DFT results

[HSE06] YBiTe₃ (Fddd): theoretical band gap = 1.87 eV
[r²SCAN] MgHfB₄ (P6/mmm): B0 = 189 GPa
[r2SCAN+rVV10] PtHfS4 (R-3m): modulus of rigidity = 25 GPa, Young's modulus (Y) = 62 GPa
[r²SCAN] AgTaTeO₆ (Imma): B0 = 137 GPa
[Meep, on r2SCAN+rVV10 with the gap of HSE06] Pb₁₀Hf₃Sn₇O₃₀ (R3), gap: HSE06, wavelength: 193, period: 100, width: 27, height: 150: WGP ER (λ = 193 nm) = 41.5 dB, WGP transmittance at 193 nm = 35 %
[r2SCAN+rVV10] SmBi8 (P-3m1), (01-12) surface: work function Φ = 4.19 eV
[r²SCAN] CsPt₉CuSiAs₂ (Amm2): B0 = 95 GPa
[HSE06+D3] BS (boron monosulfide) (C2/m), temperature: 300: largest principal value of the lattice thermal conductivity tensor at 300 K (HSE06, phonon BTE) = 245.60 W/m·K, directionally averaged lattice thermal conductivity κL of the isotopically pure crystal at 300 K from the HSE06 phonon BTE = 131.33 W/m·K, proportion of heat-carrying phonon scattering due to 4-phonon interactions at 300 K (Peierls-Boltzmann equation, HSE06 hybrid functional) = 1.6 %, mean free path above which phonons carry half of the heat at 300 K (Boltzmann transport, HSE06) = 237.9 nm, κph(300 K) along a from HSE06 Boltzmann transport calculations = 31.58 W/m·K, b-axis lattice thermal conductivity at 300 K (HSE06, phonon BTE) = 245.60 W/m·K
[r²SCAN] Na₇ScSe₂ (R-3m): E_form = -0.71 eV/atom
[Meep, on r2SCAN with the gap of HSE06] Mg₂GeTe₄ (I-42m): WGP ER (λ = 248 nm) = 45.4 dB, WGP transmittance at 248 nm = 37 %
[r²SCAN] ZnBeTe₂ (R3m): E_form = -0.49 eV/atom
[r²SCAN] half-Heusler HfNiSn (F-43m): modulus of rigidity = 86 GPa, Young's modulus (Y) = 215 GPa; vs experiment: shear modulus = 65.9 GPa (half-Heusler, isotropic polycrystal, printed as c44, RUS), Young's modulus = 161.1 GPa (half-Heusler, polycrystal, hot-pressed, RUS)
[r²SCAN] KCaAu₁₀(120) surface (Pmmm): specific surface energy = 0.78 J m⁻²
[r²SCAN] Al₂CTe (I-42d): lattice thermal conductivity κa at 300 K from r2SCAN BTE calculations = 19.51 W/m·K, b-axis κl at T = 300 K obtained by solving the BTE with the r²SCAN functional = 19.51 W/m·K, κL along c at 300 K (r2SCAN-BTE) = 22.65 W/m·K, thermal-conductivity-weighted median phonon mean free path at 300 K from r2SCAN BTE calculations = 187.7 nm, isotopically pure average lattice thermal conductivity at 300 K (r2SCAN, BTE) = 21.84 W/m·K, four-phonon contribution to the total scattering rate of heat-carrying phonons at 300 K (BTE, r2SCAN) = 3.4 %
[r²SCAN] Sc₃MgAl₁₂ (Im-3m), spin-orbit: if heavy: r2SCAN resistivity of a square wire of width 8 nm at 300 K, including any spin-orbit correction = 34.0 uOhm cm
[PBEsol] Nb₂Ge (P4/nmm): total magnetic moment per atom = 0.00 μB/atom
[r²SCAN] ordered Sr₂.₅Ca₀.₅PbO₄(100) surface (I-42m): specific surface energy = 0.51 J m⁻²
[r2SCAN+U] ScTaO4 (Cmmm): B0 = 208 GPa
[Boltzmann equation in r2SCAN, with Ge's mass set to 118.7] ZnGeN₂ (zinc germanium dinitride) (Pmc2₁), temperature: 300, grain: 20, mass of: Ge, mass: 118.7: average lattice thermal conductivity at 300 K (BTE, r2SCAN) with the atomic mass of one element changed = 74.90 W/m·K, phonon thermal conductivity κph in the highest-κ direction at 300 K, from the Boltzmann equation with r2SCAN and a modified mass for one element = 86.90 W/m·K, smallest principal component of the lattice thermal conductivity tensor at 300 K from the Boltzmann transport equation with r²SCAN and a modified mass for one element = 59.86 W/m·K, κL,max/κL,min at 300 K (r²SCAN, BTE, mass of one element modified) = 1.45, mean phonon thermal conductivity of the isotopically pure crystal at 300 K from the Boltzmann transport equation in r2SCAN, with the mass of one element altered = 92.63 W/m·K, average phonon linewidth-to-frequency ratio at 300 K from the r2SCAN Boltzmann transport equation with the mass of one element modified = 0.40 %
[PBEsol] NaPb₂ (P-3m1): E_form = -0.11 eV/atom
[r²SCAN] ZnGa₂GeN₄ (Pmc2₁): phonon thermal conductivity κph in the direction where it is highest, from the Boltzmann equation with r2SCAN at 300 K = 74.23 W/m·K
[r2SCAN, from the Fermi surface] ScHf₃N₄ (Pm-3m): average plasma frequency = 8.03 eV
[HSE06] SbNOF6 (R3): theoretical direct gap Eg^dir = 4.74 eV
[r²SCAN] NdB₂C (P4₂/mbc): r2SCAN plasma frequency = 2.47 eV, phonon-limited resistivity at 77 K from the Ziman formula (r2SCAN) = 5.15 uOhm cm, r2SCAN Drude scattering time τ at 300 K = 13.3 fs, temperature coefficient of the phonon-limited resistivity at 300 K = 0.481 % per K, maximum-to-minimum directional resistivity ratio from the r²SCAN functional = 2.66, ρph(300 K) along the best-conducting direction (r2SCAN) = 35.16 uOhm cm
[r²SCAN] Ni₂Ir (Cmcm): average volume per atom = 12.0 Å3/atom
[r2SCAN+rVV10] TlLaSe2 (Fd-3m), temperature: 300: κL along c at 300 K (r2SCAN-BTE) = 1.16 W/m·K
[r2SCAN+rVV10] WSeS (tungsten sulfide selenide) (P-6m2), (11-28) surface plane: specific surface energy = 1.20 J m⁻²
[isotropic Eliashberg theory in PBEsol] AuSbTe (P3m1): superconducting transition temperature from isotropic Eliashberg theory = 2.0 K
[r²SCAN] CuBe3AlO5 (R3m): B0 = 209 GPa
[HSE06] NiAs-type magnesium telluride (P6₃/mmc): theoretical direct gap Eg^dir = 2.73 eV; vs experiment: MgTe (F-43m): band gap = 3.6 eV
[r2SCANh] YTiTaO₆ (yttrium titanium tantalum oxide) (Cm): electronic dielectric constant = 4.15, frequency of the softest optical mode at the Brillouin-zone center = 113 cm-1, frequency of the highest optical mode at the Γ point (LO–TO splitting included) = 859 cm-1
[r2SCAN+rVV10] SrIn₂As₂ (P6₃/mmc): E_form = -0.80 eV/atom